Calculated properties

Formula; Space group; Method; Result; observed
tetragonal NaAlSnS4 (sodium aluminum tin sulfide); I-4; r²SCAN+rVV10; volume 25.1 Å³ per atom; -
orthorhombic intermetallic LiMgIn; Pmma; DFT-PBEsol; formation energy -0.17 eV per atom; -
AuCu3-type YSn3; Pm-3m; r²SCAN with the coupling to phonons; Sommerfeld coefficient γ in r2SCAN 11.99 mJ/(mol K²); -
Rb2P3; Fmmm; HSE06 with spin-orbit coupling; "excess of the least direct gap over the band gap by HSE06 with spin-orbit coupling 0.00 eV; narrowing of HSE06's band gap by spin-orbit coupling 0.00 eV"; -
hexagonal NaPbSb (sodium lead antimonide); P63mc; DFT-HSE06; calculated band gap 0.00 eV; -
orthorhombic CaSnI4 (calcium tin iodide); Pmma; DFT-r2SCAN; "holes' distance to the next band at their edge 0.37 eV; electrons' least distance to the next band, among the states near their edge 1.34 eV; holes' least distance to the next band, among the states near their edge 0.25 eV; mean hole mass within the layers in r2SCAN 0.49 mₑ"; -
orthorhombic RbBaInAs2 (rubidium barium indium arsenide); Cmc21; DFT-HSE06; net magnetic moment 0.00 μB per atom; -
tetragonal WTeBr4; I4; r²SCAN+rVV10; net magnetic moment 0.00 μB per atom; -
chalcopyrite copper aluminum diselenide; I-42d; DFT-r2SCAN; mean electron effective mass 0.16 electron masses; -
trigonal AsSeI; P3m1; an independent-particle absorption spectrum (r²SCAN+rVV10, shifted to HSE06's gap); "limiting solar efficiency of a film 100 nm thick 26.1 %; birefringence at 589 nm 1.262; refractive index at 589 nm 4.87; calculated height of the onset of absorption above the band gap 0.03 eV"; -
AuSc2GeTe5; P2/m; r²SCAN+rVV10; formation energy -0.73 eV per atom; -
monoclinic Li9Cr2F15 (lithium chromium fluoride); Cm; PBE0; net magnetic moment 0.23 μB per atom; -
orthorhombic Ca3Al2Ge2 (calcium aluminum germanide); Immm; DFT-r2SCAN; resistivity at 300 K 49.0 μΩ cm; -
cubic tantalum carbide; -; DFT-r2SCAN; resistivity at 300 K 19.2 μΩ cm; resistivity 25 μΩ cm (295 K, handbook value)
triclinic ordered CsGeBr1.5Cl1.5; P1; r²SCAN+rVV10; calculated band gap 3.25 eV; -
KAgMgTe2; P2/m; DFT-HSE06; calculated least direct gap 2.32 eV; -
orthorhombic CsTl2BiF6 (cesium thallium bismuth fluoride); Pmmm; DFT-HSE06; volume 20.7 Å³ per atom; -
trigonal TcRu2RhB6 (technetium ruthenium rhodium boride); P3m1; DFT-r2SCAN; volume 9.4 Å³ per atom; -
ScZr3N4; Pm-3m; r²SCAN, from the Fermi surface; mean plasma frequency 7.64 eV; -
hexagonal aluminum diboride (AlB2); P6/mmm; DFT-PBEsol; resistivity at 300 K 3.6 μΩ cm; -
tetragonal CuGe2P2; I41/amd; PBEsol, quasi-harmonic to first order; "thermal pressure coefficient at 300 K by PBEsol 1.36 MPa/K; thermal expansion along a at 300 K by PBEsol 6.9 10⁻⁶/K; thermal expansion along b at 300 K by PBEsol 6.9 10⁻⁶/K; thermal expansion along c at 300 K by PBEsol 2.2 10⁻⁶/K"; -
cubic intermetallic NbTc; Pm-3m; DFT (LDA); "depth of absorption at 30.4 nm by TDDFT 8.5 nm; depth of absorption at 58.4 nm by TDDFT 6.5 nm; reflectance at 30.4 nm by TDDFT 2.54 %; reflectance at 58.4 nm by TDDFT 28.6 %"; -
Na2PdAs2; Cmcm; DFT-r2SCAN; "density 4.40 g/cm³; cohesive energy 2.93 eV/atom"; -
monoclinic NaSrInO3 (sodium strontium indium oxide); C2/m; a calculation of effective masses (r²SCAN on HSE06's structure, without spin-orbit coupling); "mean hole mass 2.35 mₑ; density-of-states mass of the electrons 0.33 mₑ; electron mass in the lightest direction 0.32 mₑ; electron mass in the heaviest direction 0.35 mₑ; electrons' distance to the next band at their edge 3.82 eV; density-of-states mass of the holes 8.34 mₑ"; -